First-principles data

MoPtSe2Te2 in P-3m1 by rVV10 => formation energy per atom -0.17 eV per atom
TiTaPt2AlCu3 in No. 25, biaxially strained by -3% in the (001) plane, cell otherwise fixed by EAM (force field) (remark: doubtful: it relaxed to a cell whose proportions differ from the given one's by over 8%) => total energy per atom referenced to zero strain 29.59 meV/atom, average in-plane stress (σxx + σyy)/2 (tensile > 0) -11.97 GPa
Hf2SSe3 in No. 156 by PET-OMat-S+D3(BJ) (machine-learned potential) => softest optical mode frequency at q = 0 (negative if unstable) 25.86 1/cm
GaVO4 in No. 141 by GGA-PBEsol => V/N 11.5 A^3/atom
HgSnBi2 in No. 59 by OFR2 => N(E) within ~0.2 eV of EF 0.491 states/eV per atom
Ni2AuCuIn8 in P422 by r2SCAN+rVV10 => N(E) within ~0.4 eV of EF 0.398 states/eV per atom
Pt3AgAu in Cm, Cm order by N12 (remark: doubtful: it includes the strain energy of another functional's geometry) => formation energy per atom 0.00 eV per atom
La2NiCu in No. 123 by r2SCAN meta-GGA => V/N 23.1 A^3/atom
TiTaW4 in No. 216 by SevenNet-0 (machine-learned potential) => formation energy per atom -0.13 eV per atom
Li2MnSiSe4 in I-42m, +2.25% biaxial strain in the (001) plane by GGA-PBEsol => V/N 22.9 A^3/atom
Li3ScAs2 in No. 164 by SevenNet-l3i5 (machine-learned potential) (remark: without LO-TO splitting) => highest phonon wavenumber at q = 0 (without LO–TO splitting) 410 1/cm
CrCl2 in No. 36 by SevenNet-0+D3(BJ) (machine-learned potential) (remark: not the ground state) => V/N 21.9 A^3/atom [expt.: CrCl2 (Pnnm): volume 22.88 Å³/atom (diffraction)]
B6NP4As in No. 156, under an applied pressure of 2.5 GPa by HSE06 hybrid DFT => V/N 10.8 A^3/atom
TaTiRh2 in P4/mmm by PBEsol+DMFT => calculated electronic band gap 0.00 eV
BSiAsN4 in No. 146 by GGA-PBEsol => calculated electronic band gap 3.59 eV
kesterite Cu2ZnSnS4, -3.6% [110] uniaxial strain by HSE06 hybrid DFT => calculated electronic band gap 1.45 eV
Cd3STe2 in No. 44 by GGA-PBEsol => bulk modulus B 47 GPa
Mg4IrAuIn2 in No. 187 by HSE06 hybrid DFT => N(E) within ~0.2 eV of EF 0.299 states/eV per atom, Hill shear modulus 33.73 GPa, polycrystalline Young's modulus (Hill) 88.89 GPa, C11 148.4 GPa, C12 87.73 GPa, C13 34.20 GPa
TlIn4I5 in No. 166 by vdW-DF3-opt2 (remark: doubtful: it includes the strain energy of another functional's geometry) => formation energy per atom -0.73 eV per atom
Ni3Mo2Al in P4/mmm by MGGAC => N(E) within ~0.2 eV of EF 0.815 states/eV per atom
LiAlW2O8 in P-3m1 by HSE06+BSE => electron–hole binding energy of the lowest direct excitonic state 2.419 eV, energy of the first bright exciton 3.875 eV, onset energy of strong light absorption (abs. coeff. 10/μm) 5.061 eV, reflectivity at 589 nm 9.226 %, real part of the complex refractive index at 589 nm 1.873
stannite Cu2CdSnSe4 in I-42m, -1% uniaxial strain along [100] by SevenNet-l3i5 (machine-learned potential) => V/N 25.3 A^3/atom [expt.: unstrained Cu2CdSnSe4 (I-42m): volume 24.26 Å³/atom (diffraction)]
A15 Zr3Au in No. 223 by r2SCAN meta-GGA => N(E) within ~0.2 eV of EF 0.971 states/eV per atom
MgHgZn2S3Se in No. 8 by HSE06 hybrid DFT => electron effective mass 0.17 m_0